DFT results

BLYP predicts that chalcopyrite SnZnSb2 has a volume of 35.0 Å3/atom. r²SCANh predicts that Cs3Sb2Br9 [P-3m1] has a volume of 38.5 Å3/atom. As measured, Cs3Sb2Br9 (P-3m1) has a volume of 37.80 Å³/atom (diffraction). r²SCAN gives CdSb [Pbca] a volume of 29.5 Å3/atom. Experimentally, it has a volume of 28.46 Å³/atom (diffraction). BEEF-vdW gives Ag2KSbS3 [P-1] a volume of 26.7 Å3/atom. In experiments on Ag2KSbS3 (P-1), the volume is 24.70 Å³/atom (293 K, diffraction). optB86b-vdW predicts that Ag3Ba4Ge20 [Pm-3n] has a volume of 23.9 Å3/atom. Experiment gives it a volume of 23.59 Å³/atom (diffraction). r²SCAN+D4 gives β-alumina (Al11NaO17) a volume of 10.5 Å3/atom. In the lab, it shows a volume of 10.53 Å³/atom (diffraction). r²SCAN0 predicts that AgI [F-43m] has a volume of 35.8 Å3/atom. In experiments on AgI (F-43m), the volume is 34.31 Å³/atom (diffraction). AM05 gives Mn3Sm2Sb4S12 [C2/m] a volume of 21.0 Å3/atom. In experiments on Mn3Sm2Sb4S12 (C2/m), the volume is 22.05 Å³/atom (293 K, diffraction).